Computed values

MACE-MPA-0 (machine-learned potential) run on CoPtSn4 [P4/mmm] finished: volume = 22 Å³/atom
HSE06@PBE run on hexagonal O2SY2 [P-3m1] finished: theoretical band gap = 4.2 eV [observed: band gap 4.8 eV]
GGA-PBEsol run on AlGa2N3 [P3m1], uniaxially strained by +0.8% along [0001] (remark: without LO-TO splitting) finished: highest zone-center phonon = 737 cm-1
HSE run on hexagonal Gd2O3, +2% biaxial strain in (0001), no Poisson relaxation finished: magnetic moment = 2.8 μB/atom
r²SCAN run on Ba2Cu3LaO7 [Pmmm], (001) plane strained biaxially by -2% finished: lattice constant a = 3.803 Å, lattice constant b = 3.847 Å, lattice constant c = 11.96 Å, density = 6.797 g/cm³, mean distance to the nearest neighbour = 2.078 Å, shortest distance from La to its first shell of neighbours = 2.488 Å [observed: Ba2Cu3LaO7 (La-123 structure, Pmmm): a = 3.923, c = 11.782 Å (X-ray diffraction, on the paper's own axes)]
GW (G0W0@PBE) run on ordered Ga0.5Al0.5Sb [P3m1] finished: theoretical band gap = 0.7 eV
DFT-LDA run on F3LiZn [Pnma] finished: theoretical smallest direct gap = 4.408 eV
GGA-PBE run on Co2Fe3Ni [Cmmm], uniaxially strained by -0.5% along [010] finished: lattice constant a = 3.884 Å, lattice constant b = 11.64 Å, lattice constant c = 3.042 Å, density = 8.308 g/cm³, mean distance to the nearest neighbour = 2.456 Å, shortest distance from Co to its first shell of neighbours = 2.444 Å
MACE-MPA-0+D3(BJ) (machine-learned potential) run on PtSSe [P3m1], P3m1 ordered phase, 38% dissimilar pairs finished: volume = 20 Å³/atom
SCAN run on AgIn2 [C2/m] finished: volume = 22 Å³/atom [observed: AgIn2 (I4/mcm): volume 22.17 Å³/atom (diffraction)]
GGA-PBE run on LaLuO2S [P3m1] finished: volume = 22 Å³/atom
BLYP run on MnFePd6 [P4/mmm] finished: magnetic moment = 1.1 μB/atom
GGA-PBE run on PtRu4 [I4/mmm] finished: density = 14.04 g/cm³, mean distance to the nearest neighbour = 2.634 Å, lattice constant a = 2.710 Å, lattice constant c = 19.31 Å, mean distance from the Pt site to its 12 nearest neighbours = 2.768 Å
GGA-PBEsol run on NSr2 [R-3m], uniaxially strained by +1% along [0001] finished: mean transverse strain = -0.041 %
WC run on hcp Co [P63/mmc] finished: magnetic moment = 1.6 μB/atom [observed: saturation moment per atom 1.71 μB (hcp)]
HSE06@PBE run on Sn4S5Se3 [Cm], -3.6% uniaxial strain along [010] finished: theoretical band gap = 0.9 eV [observed: unstrained SnS1.25Se0.75 (alloy, P-3m1): optical gap 1.71 eV (300 K, piezoreflectance)]
GGA-PBE run on AlBiO3 [I4/mcm] finished: theoretical band gap = 1.6 eV
r²SCAN run on HfSTe, sheet finished: work function = 5.0 eV
PET-MAD-S 1.6 (machine-learned potential) run on Ba2InSbO6 [P4/mmm] finished: elastic constant C44 = 69.84 GPa, Poisson's ratio (Hill average) = 0.246, longitudinal speed of sound in a polycrystal = 5.871 km/s, transverse speed of sound in a polycrystal = 3.406 km/s, elastic Debye temperature = 461.9 K
DFT-LDA run on AgLi3 [Fm-3m] finished: lattice constant a = 6.233 Å, density = 3.530 g/cm³, mean distance to the nearest neighbour = 2.699 Å [observed: a = 6.515 Å (X-ray powder diffraction)]
rigid-ion Morse (force field) run on MgO4SiZn [Imma], uniaxially strained by +2.4% along [010] finished: energy relative to the unstrained cell = 4.237 meV/atom, uniaxial stress, positive in tension = 5.825 GPa
PET-OMAD-S+D3(BJ) (machine-learned potential) run on Ga3Te2Se, sheet, +3% biaxial strain in its plane finished: energy relative to the unstrained cell = 11.25 meV/atom, mean in-plane stress, positive in tension = 1.519 N/m
PBE0 run on Al2AsSb [R3m], +2% biaxial strain in the (11-20) plane, other dimensions held finished: theoretical band gap = 1.5 eV
GW (G0W0@PBE) run on MgCdTe2 [P3m1] finished: theoretical smallest direct gap = 2.248 eV